Computed values

crystal; symmetry; case; method; remark; result; expt.
Y2ScGaN4; Cm; on the lattice of Y2ScInN4; PBEsol; doubtful: a control may not isolate what it is meant to, or may not be quite as described; CBM effective mass 0.34 m_e; -
cubic HfO2; Fm-3m, #225; under 3 GPa; r2SCAN; -; volume per atom 10.5 Å³/atom; HfO2 (Fm-3m) at ambient pressure: volume = 11.15 Å³/atom (diffraction)
SrClI; F-43m, #216; -; PBE; -; formation energy per atom -2.10 eV atom⁻¹; -
Cr2TiS4; C2/m; -2% uniaxial strain along [001]; PBEsol; -; net magnetization 0.83 μB/atom; -
PdPtTe2Se2; P2/m; -; HSE06; -; theoretical bandgap 0.00 eV; -
TiNbGe2Si2; F222, #22; ε_[010] = +1%, uniaxial; revPBE; -; density of states N(E) averaged over approximately EF ± 0.2 eV 0.281 states/eV per atom; -
villiaumite (NaF); -; -; PBEsol; without LO-TO splitting; ω_max(Γ) 240 1/cm; highest zone-centre phonon = 250.5 cm⁻¹
LaBiGa2O6; R3, #146; -; PBE; -; B0 127 GPa; -